Calculated properties

Al2GaAs3 in P3m1, biaxial ε∥ = +1%, (0001) plane by GFN1-xTB (tight binding) => energy difference ΔE with respect to the unstrained lattice 1.707 meV atom⁻¹, avg. in-plane stress (+ = tension) 1.216 GPa
Ga4SeS3 in P3m1 by PBE+D3(BJ) => calculated Eg 1.4 eV
Cu3Ni in P-6m2 by DFT (PBEsol) => volume 11 Å^3/atom
TiZrPb2O6 in Amm2, -1% [100] uniaxial strain by SevenNet-l3i5 (machine-learned potential) => energy difference ΔE with respect to the unstrained lattice 0.420 meV atom⁻¹, uniaxial stress σ (positive in tension) -0.908 GPa
galena (PbS) in Fm-3m by rev-vdW-DF2 (remark: without LO-TO splitting) => highest Γ-point phonon frequency 61 cm⁻¹ [measured: highest zone-centre phonon 65.04 cm⁻¹ (300 K, zone-centre TO phonon)]
In3P2As in I-4m2 by DFT-LDA => elastic stiffness constant C33 96.29 GPa, elastic stiffness constant C44 43.10 GPa, Poisson's ratio νH in the Hill approximation 0.296, hardness (Vickers, empirical estimate) 4.899 GPa, aggregate compressional wave velocity VP 4.620 km/s, polycrystalline shear wave velocity 2.488 km/s
MgSn2O3 in P4/nmm by DFT-LDA => volume 17 Å^3/atom
W2Mo2Te5SSe2 in Cm, +1.2% biaxial strain in the (100) plane by rVV10 => volume 25 Å^3/atom
MnZn2Te3 in Cm by DFT (PBE) => magnetic moment 0.0 μ_B/atom
Cd8Se3Te5 in Pm, -3.6% [010] uniaxial strain by DFT (PBE) => energy difference ΔE with respect to the unstrained lattice 5.589 meV atom⁻¹, uniaxial stress σ (positive in tension) -1.471 GPa
wurtzite ZnS in P63mc, +1.5% [0001] uniaxial strain by rev-vdW-DF2 => volume 20 Å^3/atom [measured: unstrained ZnS (P63mc): volume 19.81 Å³/atom (diffraction)]
VTiPb2S6 in Pmm2 by DFT-LDA => volume 21 Å^3/atom
As4Se3S3, two-dimensional crystal, uniaxially strained by +2% along a shortest lattice vector by DFT (PBEsol) (remark: doubtful) => conduction band minimum below the vacuum level 3.7 eV
Hg5CdS6 in C2 by DFT (PBE) => volume 26 Å^3/atom
Ag2Se in I4/mmm, -0.5% biaxial strain in the (001) plane by PBEsol+D3(BJ) => calculated Eg 0.0 eV [measured: unstrained Ag2Se (P212121): band gap 0.2 eV (polycrystal)]
ilmenite NaSbO3 in R-3 by B3LYP => calculated smallest valence-to-conduction band gap at the same k-point 5.079 eV [measured: band gap 3.6 eV (ilmenite)]
Hf2ZrTiO8 in C2/m, -1.5% biaxial strain in the (001) plane by DFT (PBE) => calculated Eg 2.5 eV
ScInAl2O6 in R3 by GW (G0W0 from PBE) => calculated Eg 5.3 eV
Zr in Fm-3m by LDA (VWN) => density of states N(E) averaged over approximately EF ± 0.2 eV 1.536 states/eV per atom, average Fermi velocity 4.784 10⁵ m/s
GaAlBa in P-6m2 by DFT (PBEsol) => heat of formation -0.4 eV/atom
Sc4AsN3 in Cm by DFT-LDA => ΘD (elastic) 381.0 K
CoSc3BC3 in Cm, +1.5% [100] uniaxial strain by PET-OMat-S (machine-learned potential) => volume 12 Å^3/atom
KTl2MnF6 in P-1 by PBE+U => a 6.258 Å, length of lattice vector b 6.263 Å, cell parameter along the c axis 6.348 Å
B1 AlN, +1% [111] uniaxial strain by MEAM (force field) (remark: without LO-TO splitting) => highest Γ-point phonon frequency 438 cm⁻¹ [measured: AlN (F-43m): highest zone-centre phonon 646 cm⁻¹ (film, infrared spectroscopic ellipsometry)]
Ti3ZrSi4 in Pm, at 8 GPa by r2SCAN meta-GGA => largest Ti–ligand distance in the first coordination shell 2.801 Å, ΔV/V0 -4.684 %
portlandite CaH2O2, biaxial ε∥ = +3%, (0001) plane by HSE06 hybrid DFT => calculated smallest valence-to-conduction band gap at the same k-point 5.680 eV
AlCuAgPt in Pmmm by DFT (PBE) => volume 15 Å^3/atom
SnMnNSb in P3m1 by DFT (PBE) (remark: doubtful) => density of states N(E) averaged over approximately EF ± 0.2 eV 0.309 states/eV per atom, spin polarisation near the Fermi level 22.27 %
karrooite (Ti2MgO5), biaxial ε∥ = +2%, (100) plane by r2SCAN meta-GGA => largest O–ligand distance in the first coordination shell 2.245 Å, strain component in the direction normal to (100) -1.595 %
AlFeBi2O6 in R3, +1.12% shear, axes [0001] and [11-20] by PET-OMat-S (machine-learned potential) => energy difference ΔE with respect to the unstrained lattice 0.242 meV atom⁻¹, tangential stress 0.558 GPa
TiNbSi2 in Cmmm by PET-OMAD-S (machine-learned potential) => bulk modulus 147 GPa
3R-WS2 by GFN1-xTB (tight binding) => calculated Eg 1.8 eV [measured: optical gap 2.07 eV (3R)]